CaSi2 (#164), cell parameters taken from BaSi2 by PBE → mean NN distance 2.756 Å, mean distance d_avg of the 6 nearest atoms from the Ca site 3.240 Å
3C-AlN by r²SCAN (remark: without LO-TO splitting) → highest Γ-point phonon frequency 663 cm^-1; vs expt.: AlN (F-43m): highest zone-centre phonon = 646 cm⁻¹ (film, infrared spectroscopic ellipsometry)